Calculated properties

[DFT (PBE)] Ru2Cu in Fm-3m: density of states within about 0.2 eV of the Fermi level = 1.558 states/eV per atom, mean Fermi velocity = 3.396 10⁵ m/s
[DFT (r2SCAN)] L10 FePt in P4/mmm, +1.6% biaxial strain parallel to (001): density of states within about 0.2 eV of the Fermi level = 0.660 states/eV per atom, mean Fermi velocity = 4.812 10⁵ m/s, spin polarisation near the Fermi level = -60.91 %, largest spin moment on one atom = 3.273 μB, mean in-plane stress, positive in tension = 4.277 GPa; vs measured: FePt (P4/mmm): ordered moment = 2.8 μB (for Fe, by neutron diffraction, on a bulk sample)
[WC] BiSi3 in Im-3m, -1% biaxial strain in the (001) plane: density of states within about 0.2 eV of the Fermi level = 0.536 states/eV per atom, energy relative to the unstrained cell = 2.742 meV/atom, mean in-plane stress, positive in tension = -2.211 GPa
[DFT (r2SCAN)] Nb2TiVSi4 in Pmm2, +2.4% uniaxial strain along [100], other dimensions held: density of states within about 0.2 eV of the Fermi level = 0.477 states/eV per atom
[DFT (PBEsol)] PdFe in Pm-3m, fixed CoFe cell: density of states within about 0.2 eV of the Fermi level = 1.375 states/eV per atom, mean Fermi velocity = 3.291 10⁵ m/s, spin polarisation near the Fermi level = -56.95 %, largest spin moment on one atom = 2.521 μB; vs measured: unstrained PdFe (CuAu type, P4/mmm): ordered moment = 2.9 μB (for Fe, ordered state)
[revPBE] TiNbGa2 in Pmmm, -1.5% biaxial strain parallel to (001): density of states within about 0.2 eV of the Fermi level = 0.464 states/eV per atom, mean Fermi velocity = 4.951 10⁵ m/s
[PW91] InGa2Bi3 in P3m1: density of states within about 0.2 eV of the Fermi level = 0.120 states/eV per atom
[SCAN] TaMo2B6 in P6/mmm, +4.5% shear strain between [11-20] and [1-100]: density of states within about 0.2 eV of the Fermi level = 0.439 states/eV per atom
[rev-vdW-DF2] Sn4SiGe5 in Imm2, +3% biaxial strain parallel to (001): density of states within about 0.2 eV of the Fermi level = 0.109 states/eV per atom
[revTPSS] IrRhCo2 in R-3m: density of states within about 0.2 eV of the Fermi level = 1.368 states/eV per atom, mean Fermi velocity = 3.584 10⁵ m/s, spin polarisation near the Fermi level = -18.84 %, largest spin moment on one atom = 1.709 μB
[DFT (PBE)] TiCoPtAl in Pmmm, -1.6% biaxial strain parallel to (001): density of states within about 0.2 eV of the Fermi level = 0.750 states/eV per atom, mean Fermi velocity = 3.116 10⁵ m/s, spin polarisation near the Fermi level = 22.95 %, largest spin moment on one atom = 0.861 μB, energy relative to the unstrained cell = 7.441 meV/atom, mean in-plane stress, positive in tension = -4.901 GPa
[PBE+D3(BJ)] WNbSe2Te2 in P3m1: density of states within about 0.2 eV of the Fermi level = 0.585 states/eV per atom
[RPBE] SiC in Cm: density of states within about 0.2 eV of the Fermi level = 0.160 states/eV per atom
[WC] Cr4MnFeB4 in P4/m: density of states within about 0.2 eV of the Fermi level = 0.765 states/eV per atom, spin polarisation near the Fermi level = 1.12 %, largest spin moment on one atom = 1.443 μB
[DFT (LDA)] WMo in Cmmm (remark: doubtful: the k-mesh, or the interpolation on it, may be too coarse): density of states within about 0.2 eV of the Fermi level = 0.565 states/eV per atom
[DFT (PBE)] MoSi2C3 in P3m1: density of states within about 0.2 eV of the Fermi level = 0.245 states/eV per atom, Drude plasma energy (mean over directions) = 2.441 eV, Drude plasma energy (in the basal plane) = 2.853 eV, Drude plasma energy (along c) = 1.265 eV, resistivity times mean free path, ρλ (mean over directions) = 29.24 10⁻¹⁶ Ω m², resistivity times mean free path, ρλ (in the basal plane) = 21.31 10⁻¹⁶ Ω m²